First-principles data

Formula	Space group	Case	Theory	Result	lab value
VAu5Ag2	I4/mmm	-	GGA-PBEsol	crystallographic density Dx 15.69 g/cm^3; mean NN distance 2.831 Å; unit-cell edge length a 4.073 Å; c-axis lattice parameter 15.96 Å; average distance from the V site to its 12 nearest neighbors 2.840 Å	-
γ-glycine (C2H5NO2)	-	pressure: 2 GPa	HSE06+D3	calculated direct gap Eg,dir 6.945 eV; hole effective mass mh* harmonically averaged over directions 4.173 m₀	C2H5NO2 (P31) at ambient pressure: optical gap 4.86 eV (UV-vis transmission)